First-principles data

Within HSE, the (100) surface plane of CuNiCo2 [I-4m2] (7.0 Å film) is found to have a calculated band gap of 0.00 eV.
Within optB88-vdW, neutral Si_Ga in GaTa5Si2 [I4/mcm] (32-atom cell, from the pure elements) (remark: doubtful: it includes the strain energy of another functional's geometry) is found to have a formation energy of -0.61 eV.
Within PBEsol+SOC, Ni substituting for Ir in NaBaIrH6 [F-43m] (1 in 4) (remark: doubtful: the moment doesn't fit the electron count, so bands are partly filled on this k-mesh) is found to have a calculated widest gap near the Fermi level of 1.952 eV and a calculated gap between filled and empty levels of 0.000 eV.
Within HSE, the (10-10) surface plane of SnY2C [P6_3/mmc] (15.5 Å film) (remark: doubtful: it includes the strain energy of another functional's geometry) is found to have a surface energy of 1.38 J/m2.
Within r²SCAN, Hf substituting for Nb (site 2 of 4) in VNb4O12 [P1] (1 in 8) (remark: doubtful: the cell isn't fully relaxed) is found to have a net spin moment of the cell of 1 μB and a largest spin moment on one atom of 0.792 μB.
In the lab, Ga2Te5 (I4/m) shows a smallest direct gap of 1.36 eV (film, optical absorption corrected for scattering). Mn_Te (4-fold site) in digallium pentatelluride [I4/m] (1 in 20) was studied in DD-r²SCANH, where its calculated widest gap near the Fermi level equals 1.295 eV, its calculated gap between filled and empty levels equals 1.295 eV, its net spin moment of the cell equals 5 μB and its largest spin moment on one atom equals 4.699 μB.
Within GGA-PBEsol, a neutral B interstitial in La2Au3Al4Si2 [Cmmm] (33-atom cell) is found to have a density of states within about 0.4 eV of the Fermi level of 0.333 states/eV per atom.
Within GGA-PBEsol, HfCuInSe3 [P2_1/m] is found to have a formation energy of -0.79 eV/atom.
In6Al2N5P3 [Cm] was studied in GGA-PBEsol, where its density of states within about 0.4 eV of the Fermi level equals 0.039 states/eV per atom.
Re_In (site 1 of 2) in bixbyite indium(III) oxide [Ia-3] (1 in 16) was studied in BEEF-vdW (remark: doubtful: the moment doesn't fit the electron count, so bands are partly filled on this k-mesh), where its net spin moment of the cell equals 2.963 μB and its largest spin moment on one atom equals 2.326 μB.
Within HISS, Al4Y3Ge2 [P31m] is found to have a density of states within about 0.4 eV of the Fermi level of 0.319 states/eV per atom.
Within GGA-PBEsol, neutral N_i in Au3Cr [I4/mmm] (32-atom cell, Au-rich) (remark: doubtful) is found to have a formation energy of 1.96 eV.
AlZn2SbO6 [R3] was studied in GGA-PBEsol, where its lattice constant a equals 5.112 Å, its lattice constant c equals 13.43 Å, its density equals 6.155 g/cm³, its mean distance to the nearest neighbour equals 1.942 Å and its mean distance from Zn to its 3 nearest neighbours equals 1.980 Å.
The (001) surface plane of Sn2Au2Sr3 [C2/m] (7.6 Å film) was studied in r²SCAN, where its mean distance to the nearest neighbour equals 2.944 Å, its distance between the film's outermost nuclei equals 5.338 Å and its shortest distance between two atoms equals 2.665 Å.
Within HSE, Sr5Si4 [C2/m] is found to have a density of states within about 0.2 eV of the Fermi level of 0.265 states/eV per atom.
The (100) surface plane of Ni2Pd [Immm] (3.9 Å film) was studied in MEAM (force field), where its surface energy equals 1.76 J/m2.
Neutral Nb_i in MoNb2TaS8 [P-6m2] (48-atom cell) was studied in LDA, where its density of states within about 0.4 eV of the Fermi level equals 0.370 states/eV per atom, its net spin moment of the cell equals 0.001 μB and its largest spin moment on one atom equals 0.000 μB.
Within GGA-PBEsol, ZrTi2NiSi4 [Pm] (remark: doubtful: the average over energy may be far from the value at the Fermi level itself, and can even change the other way) is found to have a density of states within about 0.4 eV of the Fermi level of 0.589 states/eV per atom.
Within r²SCAN+D3(BJ), ordered Sn0.125Ge0.75Si0.125 [I-4] is found to have a volume of 23.5 Å³/atom.
Neutral V_N (6-fold site) in Zr6ScN8 [Fm-3m] (30-atom cell) was studied in r²SCAN, where its density of states within about 0.4 eV of the Fermi level equals 0.176 states/eV per atom.
Within GGA-PBEsol, Ga_Sn in SnZr6Mg [P-6m2] (1 in 6) is found to have a density of states within about 0.4 eV of the Fermi level of 0.922 states/eV per atom.
Within r²SCAN, TiTa4Mo5 [P4/mmm] is found to have a volume of 16.5 Å³/atom.
Within GGA-PBEsol, the (100) surface of W2Mo9 [C2/m] (9.6 Å film) is found to have a density of states within about 0.2 eV of the Fermi level of 0.840 states/eV per atom.
Bi substituting for Te in Ba2SeTe [R-3m] (1 in 7) was studied in HSE06+SOC, where its net spin moment of the cell equals 1 μB, its largest spin moment on one atom equals 0.301 μB and its largest orbital moment on one atom, in size equals 0.289 μB.
Within HSE, the (101) surface of Fe5Co3Pd2 [P4/mmm] (10.8 Å film) is found to have a work function of 4.07 eV.
Within SCAN, ThCsS2F [P2_1/m] (remark: doubtful) is found to have a hole mass (harmonic mean over directions) of 2.568 m_e.
Within r²SCAN+rVV10, Hf_Co in delafossite CoPdO2 (1 in 7) is found to have a substitution energy of -4.72 eV.
Within mBEEF, the (001) surface plane of MgB2C2 [Pnnm] (9.7 Å film) is found to have an ionization potential of 5.38 eV.
Within r²SCAN, Sn2Hg3RbCsS8 [P1] is found to have a mean distance from Rb to its 9 nearest neighbours of 3.755 Å.
The (100) surface plane of SnAu2BaSb [I-4m2] (9.4 Å film) was studied in r²SCAN, where its work function equals 3.69 eV.
Within HSE06+D3, a nanosheet of Pt2SnTiSe8 [Cm] (3 layers) is found to have a calculated band gap of 1.08 eV.
Sn3Se3S [P2_1/m] was studied in rVV10, where its volume equals 27.5 Å³/atom.